Simulation summary

Within DFT-r2SCAN, TaWN2 in P3m1 is found to have an average volume per atom of 10 Å³ per atom.

Within DFT-PBEsol, Cu4PdNiSn2 in Pmm2 (-3% equibiaxial strain in (001)) is found to have an average volume per atom of 14 Å³ per atom.

SnSi6C7 in R3m was studied in CHGNet 0.3.0 (machine-learned potential), where its average volume per atom equals 11 Å³ per atom.

In experiments on Na2CoAlF7 (C2/c), the volume is 12.01 Å³/atom (diffraction). Na2CoAlF7 in Imma was studied in PBE+U, where its average volume per atom equals 13 Å³ per atom.